We ran DFT (r2SCAN) on trirutile ZnSb2O6 and found that its computed minimum direct band gap is 1.73 eV. In experiments on it, the band gap is 3.38 eV (tri-rutile, single crystal, optical absorption).

We ran DFT-LDA on antigorite (Mg48Si34O85(OH)62) and found that its length of lattice vector a is 7.077 angstrom, its length of lattice vector b is 9.144 angstrom, its lattice constant c is 42.911 angstrom and its interaxial angle β is 90.74 °.

We ran r2SCAN+rVV10 on EuRu4Sb12 (space group Im-3, #204) and found that its volume per atom is 23.7 A^3/atom.

We ran rev-vdW-DF2 on spinel ZnGa2O4 and found that its G_iso is 79.4 GPa, its Young's modulus of a randomly oriented polycrystal is 207 GPa, its polycrystalline Poisson's ratio ν is 0.304, its elastic modulus C11 is 242 GPa, its elastic modulus C12 is 143 GPa and its elastic modulus C13 is 143 GPa. Measurements on it find a Young's modulus of 227 GPa (polycrystal).

We ran PBE+D3 on 1T-SnSe2 (space group P-3m1) and found that its heat of formation is -0.35 eV atom⁻¹. When SnSe2 (P-3m1) is measured, the formation enthalpy is -124.7 kJ/mol (298 K).

We ran r2SCANh on TaCl5 (space group C2/m, #12) and found that its length of lattice vector a is 18.939 angstrom, its length of lattice vector b is 18.126 angstrom, its lattice constant c is 6.038 angstrom and its interaxial angle β is 90.62 °.

We ran BLYP on cubic Co3O4 and found that its highest Γ phonon frequency (with NAC) is 605 1/cm.

When C54 TiSi2 is calculated with BEEF-vdW, the length of lattice vector a is 4.791 angstrom, the length of lattice vector b is 8.223 angstrom and the lattice constant c is 8.551 angstrom. Experiment gives it a = 4.8, b = 8.268, c = 8.552 Å (diffraction, on the paper's own axes).

We ran vdW-DF-cx on GdAg2 (space group I4/mmm, #139) and found that its spin moment per Gd atom is 6.99 μ_B.

When ilmenite NaBiO3 (space group R-3, #148) (geometry: r2SCAN) is calculated with DD-r2SCANH with spin-orbit coupling, the computed electronic band gap is 3.59 eV. In the lab, it shows a band gap of 2.6 eV.

When rocksalt NaBr (space group Fm-3m, #225) is calculated with MS2 (remark: without LO-TO splitting), the top zone-centre optical mode is 140 1/cm. Experimentally, NaBr (Fm-3m) has a highest zone-centre phonon of 135 cm⁻¹ (film, far-infrared transmission).

We ran PBE+D3 on hexagonal La2O3 (space group P-3m1) and found that its G_iso is 41.7 GPa, its Young's modulus of a randomly oriented polycrystal is 112 GPa, its polycrystalline Poisson's ratio ν is 0.343, its elastic modulus C11 is 206 GPa, its elastic modulus C12 is 124 GPa and its elastic modulus C13 is 82.4 GPa.

We ran rev-vdW-DF2 on rhombohedral CsGeBr3 and found that its length of lattice vector a is 7.842 angstrom and its lattice constant c is 9.815 angstrom. Measurements on it find a = 7.899, c = 9.998 Å (powder X-ray diffraction).

We ran vdW-DF-cx on 1T-VSe2 and found that its elastic modulus C33 is 43.7 GPa, its elastic modulus C44 is 20.2 GPa and its elastic modulus C66 is 57.8 GPa.

When GdFe3(BO3)4 (space group R32) is calculated with r2SCAN0, the spin moment per Gd atom is 6.93 μ_B and the spin moment per Fe atom is 4.14 μ_B.

We ran vdW-DF2 on spinel CdCr2O4 (space group Fd-3m) (remark: without LO-TO splitting) and found that its top zone-centre optical mode is 628 1/cm. In the lab, CdCr2O4 (Fd-3m) shows a highest zone-centre phonon of 647 cm⁻¹ (cubic spinel, single crystal, 290 K, Raman scattering).

When C1b MnNiSb is calculated with revPBE, the spin moment per Mn atom is 3.68 μ_B and the spin moment per Ni atom is 0.24 μ_B. In experiments on MnNiSb (F-43m), the ordered moment is 3.85 μB (half-Heusler, for Mn, spin moment only, XMCD sum rules) and the ordered moment is 0.19 μB (for Ni, 15 K, polarized neutron scattering).

We ran AM05 on Er (space group P63/mmc) (remark: 4f moments left out) and found that its spin moment per Er atom is 0.00 μ_B. In the lab, it shows an ordered moment of 9 μB (hcp, for Er, neutron diffraction).

We ran hybrid DFT (HSE06) on SmPd2Al3 (space group P6/mmm, #191) and found that its ΘD is 388 K.

We ran vdW-DF2 on Gd5Si3 (space group P6_3/mcm, #193) and found that its volume per atom is 27.3 A^3/atom. In experiments on Gd5Si3 (P63/mcm), the volume is 25.19 Å³/atom (diffraction).

We ran r2SCAN0 on CoP2 (space group P2_1/c, #14) and found that its computed minimum direct band gap is 1.18 eV. As measured, it has a band gap of 0.34 eV (powder, temperature dependence of resistivity).

When paraelectric RbH2PO4 (space group I-42d, #122) is calculated with rev-vdW-DF2, the volume per atom is 13.0 A^3/atom. Experimentally, RbH2PO4 (Fdd2) has a volume of 13.04 Å³/atom (diffraction).

We ran LC-ωPBE on RbSc(SeO3)2 (space group P63mc) (on the r2SCAN structure) and found that its computed minimum direct band gap is 11.56 eV. In experiments on it, the optical gap is 4.9 eV (298 K, UV-vis diffuse reflectance).

We ran r2SCANh on empressite (AgTe) and found that its length of lattice vector a is 20.161 angstrom, its length of lattice vector b is 8.958 angstrom and its lattice constant c is 4.749 angstrom. In the lab, AgTe (Pnma) shows a = 20.1, b = 8.882, c = 4.614 Å (diffraction, on the paper's own axes).

When InAs is calculated with hybrid DFT (HSE06) (remark: without LO-TO splitting), the top zone-centre optical mode is 213 1/cm. Experimentally, it has a highest zone-centre phonon of 217 cm⁻¹ (at room temperature, by Raman scattering).

When fcc Ca (space group Fm-3m, #225) is calculated with optB88-vdW, the volume per atom is 40.3 A^3/atom. As measured, it has a volume of 43.93 Å³/atom (298 K, diffraction).

When Ce2O3 (space group P-3m1) is calculated with rVV10, the length of lattice vector a is 3.867 angstrom and the lattice constant c is 6.089 angstrom. In the lab, it shows a = 3.88, c = 6.06 Å (D5_2 type, trigonal).

We ran PBE+D3 on YAl2 (space group Fd-3m) and found that its G_iso is 67.6 GPa, its Young's modulus of a randomly oriented polycrystal is 161 GPa, its polycrystalline Poisson's ratio ν is 0.189, its elastic modulus C11 is 188 GPa, its elastic modulus C12 is 35.2 GPa and its elastic modulus C13 is 35.2 GPa. Experiment gives it a C11 of 171 GPa.

When alpha-FeP4 (space group P2_1/c, #14) is calculated with BEEF-vdW, the length of lattice vector a is 4.634 angstrom, the length of lattice vector b is 13.718 angstrom, the lattice constant c is 7.037 angstrom and the interaxial angle β is 101.51 °.

We ran AM05 on Cs3Cu2I5 (space group Pnma, #62) and found that its computed electronic band gap is 2.45 eV. In experiments on it, the band gap is 3.8 eV (single crystal).

When ZnB12O14(OH)10 (space group P21/c) is calculated with PBE0, the heat of formation is -2.03 eV atom⁻¹.

We ran DFT (PBEsol) on GdRh (space group Pm-3m, #221) and found that its spin moment per Gd atom is 6.95 μ_B and its spin moment per Rh atom is 0.07 μ_B.